Simulation summary

Q: What does Meep, on r2SCAN+rVV10 give for Tm3Ni2Hg2 (Cmmm, #65)?
A: The wire-grid extinction ratio at 365 nm is 25.3 dB and the wire-grid transmittance at 365 nm is 66 %.

Q: What does revTPSS give for Cr2B (I4/mcm)?
A: The formation energy is -0.41 eV per atom.

Task: estimate the DFT (r2SCAN) result for Sc2Mg2Ti (I4/mmm, #139).
Answer: largest atomic moment 1.11 μB, magnetisation 0.00 T, size of the spin polarisation at Fermi level 0.00 % and lead of parallel spins over the best other order -110 meV per magnetic atom

Q: What does r2SCAN+rVV10 give for Cu2SiTe3 (Cc, #9)?
A: The lattice thermal conductivity along a at 300 K by the Boltzmann equation in r2SCAN is 7.23 W/(m K), the lattice thermal conductivity along b at 300 K by the Boltzmann equation in r2SCAN is 6.78 W/(m K), the lattice thermal conductivity along c at 300 K by the Boltzmann equation in r2SCAN is 7.03 W/(m K), the free path beyond which half of the heat is carried at 300 K by the Boltzmann equation in r2SCAN is 152.4 nm, the mean lattice thermal conductivity with one isotope of each element at 300 K by the Boltzmann equation in r2SCAN is 7.10 W/(m K) and the share of the heat-carrying phonons' scattering that is by four-phonon collisions at 300 K by the Boltzmann equation in r2SCAN is 12.7 %.

Q: What does Boltzmann equation in r2SCAN+U give for SrBiFeTiO6 (R3, #146)?
A: The share of the lattice thermal conductivity that is tunnelling between modes at 300 K by the Boltzmann equation in r2SCAN+U is 18.87 % and the mean width of the phonons, as a share of their frequency, in r2SCAN+U at 300 K is 4.0 %.

Q: What does DFT (r2SCAN) give for a (101)-oriented CsH2PO2 surface (Pnma, #62)?
A: The surface energy is 0.14 J/m².

Task: estimate the r2SCAN+rVV10 result for MgSnP2 (I-42d, #122).
Answer: computed least direct gap 1.78 eV

Task: estimate the r2SCAN+U result for paramelaconite (Cu4O3).
Answer: largest atomic moment 0.64 μB, magnetisation 0.00 T and lead of parallel spins over the best other order -18 meV per magnetic atom
Experiment gives it an ordered moment of 0.46 μB (single crystal, for Cu, single-crystal neutron diffraction).

Task: estimate the DFT (r2SCAN) result for the (010) surface of SrPd4Si2 (Cmmm).
Answer: surface energy 1.17 J/m²

Q: What does r2SCAN+rVV10 give for Co8Pt3 (C2/m)?
A: The ratio of the second-greatest to the greatest of the three principal plasma energies is 0.94, the share of sunlight that a flat surface absorbs is 30 %, the transmittance of daylight through a film 10 nm thick is 18 %, the plasmonic quality −ε1/ε2 at 633 nm is 0.41, the reflectance at 633 nm is 65 % and the contrast of the reflectance between polarisations at 633 nm is 1 points.

Task: estimate the DFT (r2SCAN) result for a (111)-oriented HfZr2Si2 surface (P4/mbm, #127).
Answer: work function 4.08 eV

Task: estimate the hybrid DFT (HSE06) result for AgCuHgSiS4 (I-4, #82) (temperature: 300).
Answer: lattice thermal conductivity in its best direction at 300 K by the Boltzmann equation in HSE06 1.27 W/(m K), mean lattice thermal conductivity with one isotope of each element at 300 K by the Boltzmann equation in HSE06 1.11 W/(m K), share of the heat-carrying phonons' scattering that is by four-phonon collisions at 300 K by the Boltzmann equation in HSE06 27.0 %, free path beyond which half of the heat is carried at 300 K by the Boltzmann equation in HSE06 52.7 nm, lattice thermal conductivity along a at 300 K by the Boltzmann equation in HSE06 1.27 W/(m K) and lattice thermal conductivity along b at 300 K by the Boltzmann equation in HSE06 1.27 W/(m K)

Task: estimate the r2SCAN+rVV10 result for a (10-11)-oriented Rb3TeSe2 surface (P-62m, #189).
Answer: surface energy 0.27 J/m²

Task: estimate the Boltzmann equation in r2SCAN+U result for Co2Ge3O8 (Pmn2_1, #31) (temperature: 300) (remark: without scattering by spins).
Answer: mean lattice thermal conductivity in r2SCAN+U at 300 K 10.86 W/(m K), lattice thermal conductivity in its worst direction at 300 K by the Boltzmann equation in r2SCAN+U 7.95 W/(m K) and ratio of the best direction's lattice thermal conductivity to the worst's at 300 K by the Boltzmann equation in r2SCAN+U 1.65

Q: What does DFT (r2SCAN) give for AlSb (F-43m)?
A: The density is 4.20 g/cm³ and the energy above competing phases is -279 meV/atom.
Measurements on it find a density of 4.26 g/cm³ (cubic, 298 K).

Q: What does r2SCAN's bands fitted to HSE06's (with spin-orbit coupling) give for CaBi4O9 (P2/c)?
A: The band gap of the bands used, in HSE06 with spin-orbit coupling is 2.38 eV.

Task: estimate the DFT (r2SCAN) result for Y2CuAl3 (R-3m, #166).
Answer: density 4.63 g/cm³, energy above competing phases 25 meV/atom, cohesive energy 4.33 eV/atom and states at Fermi level 0.59 per eV per atom

Task: estimate the hybrid DFT (HSE06) result for Cd4ZnSe5 (I-4).
Answer: computed least direct gap 1.62 eV

Q: What does HSE06+D3 give for HgC4F6 (P-1, #2)?
A: The volume is 15.0 Å³ per atom.
In the lab, it shows a volume of 13.73 Å³/atom (110 K, diffraction).

Task: estimate the r2SCAN+rVV10, with independent particles result for V8O (P-1, #2).
Answer: film's extinction coefficient k at 193 nm 2.38 and film's refractive index n at 193 nm 0.85

Q: What does r2SCAN, of the electrons alone, at long wavelengths give for Ga27As25N2 (P1)?
A: The birefringence is 0.018 and the refractive index is 3.485.

Task: estimate the DFT (r2SCAN) result for Ca5Sn2 (Cccm).
Answer: formation energy -0.61 eV per atom

Task: estimate the DFT (r2SCAN) result for perovskite CaNbO3.
Answer: computed band gap 0.00 eV

Task: estimate the r2SCAN, intrinsic part, bands filled at 300 K result for YPo3 (Cmcm, #63).
Answer: spin Hall conductivity in r2SCAN 265 ħ/e S/cm and spin Hall conductivity in r2SCAN with the spin along its own flow 130 ħ/e S/cm

Task: estimate the hybrid DFT (HSE06) result for Cu2ZnGeSe2S2 (Pmn2_1, #31).
Answer: computed band gap 1.48 eV
Experiment gives Cu2ZnGeSe2S2 (alloy, I-4) a band gap of 1.69 eV (film, external quantum efficiency edge).

Task: estimate the DFT (r2SCAN) result for a (0001)-oriented Gd2PtAl6Si4 surface (R-3m, #166).
Answer: work function 4.19 eV

Task: estimate the DFT (r2SCAN) result for UHf3N4 (R-3m, #166).
Answer: density 13.98 g/cm³, energy above competing phases 12 meV/atom, cohesive energy 7.31 eV/atom and states at Fermi level 0.38 per eV per atom

Task: estimate the DFT (r2SCAN) result for spinel MnSc2S4.
Answer: bulk modulus 76 GPa

Q: What does derived from AMSET without the carriers' screening of phonons (r2SCAN's bands fitted to HSE06's, with spin-orbit coupling), and from the phonons' Boltzmann equation (r2SCAN+rVV10) give for Ca2CdSb2 (Pnma, #62)?
A: The peak figure of merit with holes at 900 K for the lattice scaled from 300 K is 0.846.

Q: What does DFT (r2SCAN) give for MnHf8Te6 (Pmmn)?
A: The shear modulus is 40 GPa and the Young's modulus is 99 GPa.

Q: What does hybrid DFT (HSE06) give for BaY2PtO5 (P4/mbm)?
A: The computed least direct gap is 4.09 eV and the computed band gap with spin-orbit coupling is 3.83 eV.

Q: What does Boltzmann equation in the hybrid HSE06 give for CdZn4S5 (P3m1)?
A: The share of the lattice thermal conductivity that is tunnelling between modes at 300 K by the Boltzmann equation in HSE06 is 1.30 %, the ratio of the best direction's lattice thermal conductivity to the worst's at 300 K by the Boltzmann equation in HSE06 is 1.71, the lattice thermal conductivity in its worst direction at 300 K by the Boltzmann equation in HSE06 is 8.30 W/(m K), the mean width of the phonons, as a share of their frequency, at 300 K by the Boltzmann equation in HSE06 is 1.86 % and the mean lattice thermal conductivity in HSE06 at 300 K is 12.2 W/(m K).